Calculated properties

beta-Si3N4, -1% [0001] uniaxial strain by DFT-PBE -> theoretical bandgap energy 4.50 eV; vs lab value: unstrained Si3N4 (amorphous): band gap = 5.0 eV (stoichiometric)
BaCdFeH6 (space group No. 216) by GW (G0W0@PBE) -> theoretical bandgap energy 1.85 eV
Hf4TiCN4 (space group No. 160), ε_biax = -1.5% in the (10-10) plane by DFT-PBE -> theoretical bandgap energy 0.00 eV
CdZnTe2 (space group P3m1) by PBE0 -> theoretical bandgap energy 2.18 eV
Cd4HgSSe4 (space group No. 160), under 4 GPa by PBEsol+D3(BJ) (remark: doubtful: the gap is so narrow that the bands may be crossed or inverted) -> theoretical bandgap energy 0.13 eV
TaZrS4 (space group No. 10) by r²SCAN+rVV10 -> theoretical bandgap energy 0.00 eV
AuAl (space group R-3m) by DFT-PBEsol -> theoretical bandgap energy 0.00 eV; vs lab value: AuAl (phase not stated): band gap = 0 eV (metallic, no gap)
WMoS4 (space group No. 187), +2% axial strain along [11-20] at fixed cross-section by optB88-vdW -> theoretical bandgap energy 0.72 eV; vs lab value: unstrained WMoS4 (alloy, P63/mmc): band gap = 1.4 eV (photoluminescence at ambient conditions)
LaB3O6 (space group No. 5) by GW (G0W0@PBE) (remark: doubtful) -> theoretical bandgap energy 9.98 eV
RuCo3Si8 (space group No. 166), ε_biax = -1.2% in the (0001) plane by DFT-r2SCAN -> theoretical bandgap energy 0.00 eV
Ba2HfZrP4 (space group No. 99), +2% (001) biaxial strain, out-of-plane dimension fixed by DFT-PBEsol -> theoretical bandgap energy 0.00 eV
ZnGeN2 (space group No. 14) by HSE06@PBE -> theoretical bandgap energy 2.77 eV; vs lab value: ZnGeN2 (Pna21): band gap = 3.4 eV (photoluminescence)
SnSi6Ge7 (space group No. 160), +2% [0001] uniaxial strain by GFN1-xTB (tight binding) -> theoretical bandgap energy 0.00 eV
K5AuSb2 (space group No. 166) by DFT-PBE -> theoretical bandgap energy 0.79 eV
Ge2SSe (space group Pmn21) by HSE06@PBE -> theoretical bandgap energy 1.56 eV; vs lab value: Ge2SSe (alloy, Pnma): band gap = 1.38 eV (polarised absorption and photoreflectance)
MoS2, sheet, -1.6% uniaxial strain in its plane, at right angles to a shortest lattice vector by DFT (LDA) -> theoretical bandgap energy 1.94 eV